First-principles data

* Y2PCl3 (P4/mmm): GGA-PBEsol a 5.471 Å, c 5.229 Å
* AlB2As2P (P3m1), neutral Al vacancy (site 2 of 2), 48-atom cell: GGA-PBEsol mean density of states in a window of roughly ±0.4 eV centred on EF 0.101 states/eV per atom
* 1T'-TaTe2 (C2/m), 2D form, thickness 1 layer: LDA work function φ 4.8 eV
* GaAl5P6 (P3m1), neutral Al vacancy (V(Al)) (site 5 of 5), 36-atom supercell, referenced to the pure elements: GGA-PBEsol ΔEf 5.0 eV
* w-AlN, (10-10) surface plane, 10.8 Å thin film: MEAM (force field) surface energy σ 1.6 J m-2
* CaAgAs (P63/mmc), (11-20) surface plane, 8.8 Å thin film: r²SCAN VBM depth below vacuum 4.0 eV
* ZrSn3Te8 (R-3m), As at the Te position (As(Te)) (next to 3 Sn), doped with 12.5% arsenic: GGA-PBEsol mean density of states in a window of roughly ±0.4 eV centred on EF 0.605 states/eV per atom
* In3NPSb (P3m1), (11-20) surface, 8.1 Å film: WC VBM depth below vacuum 4.5 eV
* face-centered cubic Ag: PET-OMAD-S (machine-learned potential) volume per atom 17 Å3/atom [observed: volume = 16.87 Å³/atom (diffraction)]
* KNaGe7 (P3m1), (11-20) surface plane, 12.6 Å thin film: GGA-PBE average nearest-neighbour interatomic distance 2.711 Å, film thickness measured between the outermost atomic centers 12.54 Å, shortest interatomic distance 2.508 Å
* TaNbO5 (P2/m), P at the O position (P(O)) (site 2 of 6), 1/20 substitution: r²SCAN (remark: doubtful: it includes the strain energy of another functional's geometry) energy of substitution 5.2 eV
* La3Ni2B2N3 (I4/mmm), (100) surface plane, 5.6 Å thin film: GGA-PBEsol surface energy σ 1.7 J m-2
* orthorhombic V2O5 (Pmmn), N at the O position (N(O)) (1-fold site), doped with 5% nitrogen: LDA total magnetic moment per cell 1 μ_B, maximum local spin moment 0.744 μ_B
* rock-salt ZrN, Hf at the Zr position (Hf(Zr)), 1/16 substitution: MACE-MPA-0 (machine-learned potential) energy of substitution -0.2 eV
* ordered Zn0.4Cd0.6S0.8Te0.2 (I-4m2), neutral Cd vacancy (V(Cd)) (next to 4 S), periodic cell with 30 atoms: GGA-PBE maximum local spin moment 0.000 μ_B
* HfNb2Zr3C3N3 (P31m), (10-10) surface plane, 4.8 Å thin film: r²SCAN work function φ 3.5 eV